Calculated properties

crystal; space group; case; functional; remark; result; observed
pucherite (bismuth vanadate); -; -; DFT-PBE; -; "unit-cell edge length a 5.077 Å; b lattice parameter 12.09 Å; c lattice constant 5.390 Å"; a = 5.05, b = 12.011, c = 5.319 Å (diffraction, on the paper's own axes)
Ni2CoPtSi4; Pm; -; PW91; -; calculated band gap 0.00 eV; -
Na4ZrCO6; C2; (100) surface, 14.0 Å film; PBE0@PBE; -; conduction band minimum below the vacuum level 0.99 eV; -
NaCl-type silver chloride; -; neutral native Ag interstitial, 32 atoms per supercell; GFN1-xTB (tight binding); -; "calculated maximum gap around the Fermi energy 1.124 eV; calculated occupied-unoccupied gap 0.000 eV"; undoped AgCl (Fm-3m): band gap = 3.27 eV (indirect)
rhodium trifluoride(11-20) slab; R-3c; 4.9 Å thick film; DFT-PBEsol; -; "nearest-neighbor distance averaged over all atoms 1.919 Å; film thickness (nucleus to nucleus) 4.508 Å; minimum interatomic distance 1.867 Å"; -
perovskite barium zirconium sulfide(1 0 0) slab; Pnma; 10.6 Å thick film; DFT-PBEsol; -; IP 5.82 eV; -
CdCaS2O8(0 1 0) slab; Amm2; 10.4 Å thick film; revPBE+D3; doubtful: it includes the strain energy of another functional's geometry; surface formation energy 0.50 J/m^2; -
NbSiAs(1 0 0) slab; P4/nmm; 8.8 Å thick film; DFT-PBE; -; D(E) averaged from about 0.2 eV below to about 0.2 eV above EF 0.508 states/eV per atom; -
Zn2AsI; P3m1; -; PET-MAD-S 1.6 (machine-learned potential); -; formation enthalpy -0.43 eV atom⁻¹; -
HfZr3O8; Pmm2; neutral O vacancy (site 6 of 6), 24-atom cell; HSE06@PBE; -; "calculated maximum gap around the Fermi energy 3.512 eV; calculated occupied-unoccupied gap 1.967 eV"; -
Zn4SeSTe2; P-42m; -; PBE+D4; -; mean atomic volume 24.8 A^3/atom; -
B3P2N; Cmc2_1; -; PET-OMat-S (machine-learned potential); -; formation enthalpy -0.42 eV atom⁻¹; -
SrGa4; I4/mmm; -; DFT-PBE; -; "density 5.518 g/cm³; nearest-neighbor distance averaged over all atoms 2.777 Å; unit-cell edge length a 4.510 Å; c lattice constant 10.85 Å; average distance from Ga to its 4 nearest neighbors 2.658 Å"; a = 4.44, c = 10.75 Å (diffraction)
InScSb4Se8Br2; -; 2D sheet; DFT-HSE06; -; conduction band minimum below the vacuum level 4.06 eV; -
tantalum digermanide; P3_212; Al-for-Ge substitution, 1/18 substitution; DFT (LDA); doubtful: it includes the strain energy of another functional's geometry; ΔE_sub -0.25 eV; -
In2NSb; R3m; (11-20) surface, 3.9 Å film; DFT-r2SCAN; -; conduction band minimum below the vacuum level 3.92 eV; -
alpha-ZrSi; Pnma; (100) surface, 10.5 Å film; PET-OMAD-S (machine-learned potential); -; surface formation energy 2.37 J/m^2; -
Ge2As2Te5; P-3m1; Si-for-As substitution, with 25% silicon; rev-vdW-DF2; -; calculated occupied-unoccupied gap 0.000 eV; -
Ta3Al2SiC5; P1; -; DFT-PBEsol; -; D(E) averaged from about 0.4 eV below to about 0.4 eV above EF 0.336 states/eV per atom; -
Al2GaAs3(1 0 0) slab; I-4m2; 10.0 Å thick film; HSE06@PBE; -; calculated band gap 1.38 eV; -
tungsten phosphide(11-20) slab; P-6m2; 9.6 Å thick film; DFT-PBEsol; -; D(E) averaged from about 0.2 eV below to about 0.2 eV above EF 0.728 states/eV per atom; -
aluminum antimonide; R-3m; 2D sheet, layer number N = 1; r2SCAN+D3(BJ); -; "nearest-neighbor distance averaged over all atoms 2.780 Å; thickness excluding van der Waals radii 5.873 Å; unit-cell edge length a 3.444 Å"; -
purple plague (AuAl2); Fm-3m; (1 1 0) surface, 6.4 Å thick film; DFT-PBE; -; WF 4.51 eV; -
W; Im-3m; (110) surface, 6.7 Å film; WC; -; D(E) averaged from about 0.2 eV below to about 0.2 eV above EF 0.862 states/eV per atom; -